Simulation summary

1T-HfSe2 (space group P-3m1) / PBE+D3(BJ) / lowest optical phonon at the zone centre (negative if imaginary) 97.28 cm⁻¹ / mean electronic relative permittivity 12.67; vs experiment: electronic permittivity 7.25 (in the basal plane, FTIR micro-reflectance)
KNaSe (space group F-43m) / MACE-MPA-0 (machine-learned potential) / lowest optical phonon at the zone centre (negative if imaginary) 120.1 cm⁻¹
ZrTiS4 (space group P-3m1), +2.4% (0001) biaxial strain / DFT-LDA / lowest optical phonon at the zone centre (negative if imaginary) 20.37 cm⁻¹
scandium nitride (space group P63/mmc) / GGA-PBE / lowest optical phonon at the zone centre (negative if imaginary) 235.2 cm⁻¹
antifluorite rubidium telluride (space group Fm-3m) / SevenNet-0 (machine-learned potential) / lowest optical phonon at the zone centre (negative if imaginary) 50.83 cm⁻¹
bismuth telluride (space group R-3m) / PBE+D3(BJ) / lowest optical phonon at the zone centre (negative if imaginary) 42.08 cm⁻¹
RuIr3Si8 (space group C2/m) / PET-OMat-S (machine-learned potential) / lowest optical phonon at the zone centre (negative if imaginary) 71.24 cm⁻¹
tetragonal NbRu, at 12 gigapascals / PET-OMat-S (machine-learned potential) / lowest optical phonon at the zone centre (negative if imaginary) 171.1 cm⁻¹
As2SbTe2S (space group P-3m1) / DFT-LDA / lowest optical phonon at the zone centre (negative if imaginary) 45.10 cm⁻¹
Zn4SnSiO8 (space group I-4), -1% (110) biaxial strain / rigid-ion Morse (force field) / lowest optical phonon at the zone centre (negative if imaginary) 92.02 cm⁻¹
TiWB3 (space group Cmcm) / SevenNet-0 (machine-learned potential) / lowest optical phonon at the zone centre (negative if imaginary) 52.67 cm⁻¹
CdPbSe2 (space group P3m1) / PET-OMat-S (machine-learned potential) / lowest optical phonon at the zone centre (negative if imaginary) 20.83 cm⁻¹